* In4S5Br, sheet, close pair: DFT-PBEsol lattice constant a 7.866 Å, lattice constant b 12.95 Å, height between the outermost atoms 7.863 Å, shortest distance between the two Br atoms 3.677 Å
* Ta<sub>2</sub>FeB<sub>2</sub> (space group P4/mbm): DFT-PBEsol lattice constant a 5.812 Å, lattice constant c 3.258 Å; vs experiment: a = 5.862, c = 3.276 Å (powder X-ray diffraction refinement)
* Mg2Pd3Sn2 (space group R3m): DFT-r2SCAN lattice constant a 4.514 Å, lattice constant c 21.90 Å
* LaNiGa<sub>3</sub> (space group I4mm), substitutional aluminum impurity at the gallium site (6-fold site), 1 in every 15 substituted: DFT-r2SCAN lattice constant a 4.279 Å, lattice constant c 10.24 Å, mean distance from the doped site to its 2 nearest neighbours 2.401 Å, change in volume per atom 0.069 %